1. ordered W$_{0.5}$Mo$_{0.5}$STe [Cm, No. 8], sheet, 2 layers: DFT (LDA) electron affinity 4.31 eV
2. HfTa$_3$ intermetallic [Cmmm, No. 65]: DFT (PBEsol) DOS within ~0.2 eV of E$_F$ 1.470 states/eV per atom
3. tantalum niobium carbide (TaNb$_2$C$_3$) [I4/mmm, No. 139], neutral carbon vacancy (next to 2 Nb and 4 Ta), 30-atom cell, from the pure elements: SCAN (remark: doubtful: it includes the strain energy of another functional's geometry) formation enthalpy 0.55 eV
4. FeS, Au substituting for Fe in a sheet, 25% Au: DFT (LDA) thickness t measured between outermost atomic centres 2.586 Å, mean dopant–neighbour distance over the 4 closest atoms 2.398 Å, relative change in area per atom 6.504 %
5. beta-Ga2O3 [C2/m], (100) surface, 11.9 Å film: DFT (PBE) electron affinity 4.75 eV [experiment: electron affinity = 4 eV (single crystal, (100) face, photoemission spectroscopy)]
6. Ir$_2$Al$_9$ intermetallic [P2$_1$/c, No. 14]: RPBE DOS within ~0.4 eV of E$_F$ 0.225 states/eV per atom
7. ordered Cs$_{0.5}$Rb$_{0.5}$H [P4/mmm, No. 123]: DFT (PBEsol) one-third of the trace of the high-frequency dielectric tensor 3.126
8. lithium barium gallium telluride (Li$_3$BaGaTe$_4$) [P$\bar{4}$3m, No. 215], neutral tellurium antisite on the lithium site, 36-atom cell, from the pure elements: revPBE+D3(BJ) (remark: doubtful: it includes the strain energy of another functional's geometry) formation enthalpy 2.25 eV
9. VSi$_5$C$_6$ [P$\bar{4}$m2, No. 115], antimony atom occupying a silicon lattice site (site 3 of 3), 20% Sb: DFT (PBE) DOS within ~0.4 eV of E$_F$ 0.349 states/eV per atom
10. Ca$_3$AsSb [Pmm2, No. 25], under -1% of biaxial strain in the (001) plane (on the ordered crystal's own axes): DFT (PBEsol) calculated widest DOS gap near the Fermi level E$_F$ 0.661 eV, calculated occupied-unoccupied gap 0.661 eV
11. ordered GaSe$_{0.5}$S$_{0.5}$, sheet: HSE06@PBE calculated widest DOS gap near the Fermi level E$_F$ 3.048 eV, calculated occupied-unoccupied gap 3.048 eV
12. titanium oxide (TiO$_2$) [P4$_2$/nmc, No. 137]: DFT (PBEsol) a-axis lattice constant 3.363 Å, unit cell dimension c 5.132 Å, density ρ 4.569 g/cm³, average nearest-neighbor distance ⟨d$_{NN}$⟩ 1.888 Å, average distance from Ti to its 4 nearest neighbors 1.888 Å [experiment: TiO2 (tetragonal): density = 4.24 g/cm³ (X-ray)]
13. ordered ZrSe$_{1.5}$S$_{0.5}$ [P2$_1$, No. 4]: DFT (r2SCAN) density ρ 5.481 g/cm³, average nearest-neighbor distance ⟨d$_{NN}$⟩ 2.658 Å, a-axis lattice constant 6.349 Å, length of lattice vector b 6.658 Å, unit cell dimension c 6.548 Å, lattice parameter β (conventional cell) 98.87 °
14. Th$_2$Al intermetallic [I4/mcm, No. 140], (101) slab, 11.2 Å film: DFT (PBEsol) DOS within ~0.2 eV of E$_F$ 1.281 states/eV per atom
15. CoPd$_2$Ni intermetallic [Pmm2, No. 25]: DFT (r2SCAN) net magnetic moment μ 0.86 μB/atom
16. tetragonal ZrO$_2$, neutral zirconium vacancy, 24-atom cell: DFT (PBEsol) (remark: doubtful) cell spin magnetic moment 4 μ_B
17. HfZr3O8 [Immm], neutral O vacancy (site 3 of 3), 24-atom cell, from the pure elements: WC (remark: doubtful: it includes the strain energy of another functional's geometry) formation enthalpy 6.93 eV
18. Pd [Fm$\bar{3}$m, No. 225]: PET-OMAD-S (machine-learned potential) G$_H$ 32.33 GPa, isotropic Young's modulus in the Voigt–Reuss–Hill (VRH) scheme 92.18 GPa, second-order elastic constant C$_{11}$ 219.8 GPa, second-order elastic constant C$_{12}$ 198.9 GPa, second-order elastic constant C$_{44}$ 65.59 GPa, Poisson's ratio from the Hill-averaged bulk and shear moduli 0.425 [experiment: shear modulus = 44 GPa (fcc), Young's modulus = 124 GPa (in tension), C11 = 227 GPa (single crystal), C12 = 176 GPa (cubic, single crystal, 298 K, adiabatic), C44 = 71.7 GPa (fcc, 298 K), Poisson's ratio = 0.39 (polycrystal, 295 K)]
19. ordered Cd$_{0.5}$Mg$_{0.5}$BrI [Pmm2, No. 25], selenium atom occupying an iodine lattice site (next to 2 Cd), 1 in 8: DFT (PBE) (remark: doubtful: it includes the strain energy of another functional's geometry) energy of substitution 1.57 eV
20. calcium cadmium iodide (CaCdI$_4$) [P2/m, No. 10]: PBE+D3(BJ) electron effective mass m* 0.62 mₑ
21. MgZnO2 [P3m1], (11-20) surface, 9.8 Å film: hybrid DFT (HSE06) electron affinity 3.11 eV
22. auricupride (AuCu$_3$), (111) slab, 4.3 Å film: DFT (PBEsol) surface energy per unit area 1.39 J/m²
23. SnSSe [Cm], Bi substituting for Sn (next to 3 S and 3 Se), 12.5% Bi: HSEsol (remark: doubtful) cell spin magnetic moment 0.500 μ_B, largest single-site spin moment (m$_{max}$) 0.073 μ_B
24. ordered In$_{0.5}$Ga$_{0.25}$Al$_{0.25}$N(11$\bar{2}$0) surface [P3m1, No. 156], 6.7 Å film: DFT (PBE) average nearest-neighbor distance ⟨d$_{NN}$⟩ 1.963 Å, height difference between the highest and lowest nuclei in the film 5.594 Å, shortest nearest-neighbor distance 1.814 Å
25. TiSn2S3Se3 [R3], sheet, 2 layers: hybrid DFT (HSE06) calculated energy band gap 0.72 eV
26. HfZrN2 [P4/mmm]: AM05 average volume per atom 11.6 Å³ per atom
27. Fe$_5$CoNi$_2$ intermetallic [Cmm2, No. 35], (010) slab, 3.8 Å film: vdW-DF-cx (remark: doubtful) spin polarization P close to the Fermi level -59.89 %
28. Nb3W [Fm-3m], (110) surface, 6.9 Å film: DFT (PBE) average nearest-neighbor distance ⟨d$_{NN}$⟩ 2.780 Å, height difference between the highest and lowest nuclei in the film 4.614 Å, shortest nearest-neighbor distance 2.735 Å
29. Fe2Co3Al [P4/mmm]: DFT (PBE) bulk elastic modulus 180 GPa
30. ordered Ba$_{0.5}$Sr$_{0.5}$O [C2/m, No. 12], neutral strontium antisite on the barium site, under -3.6% of biaxial strain in the (11-20) plane ({110} on the underlying cubic axes), 36-atom cell: HSE06@PBE calculated widest DOS gap near the Fermi level E$_F$ 3.913 eV, calculated occupied-unoccupied gap 3.913 eV
31. scandium tantalum oxide (ScTaO$_4$) [C2/m, No. 12]: rSCAN hole effective mass m$_h$* harmonically averaged over directions 7.044 mₑ
32. ordered MgGe$_{0.5}$Si$_{0.5}$O$_3$ [R3, No. 146], neutral germanium vacancy, 40-atom cell, from the pure elements: DFT (PBE) formation enthalpy 9.96 eV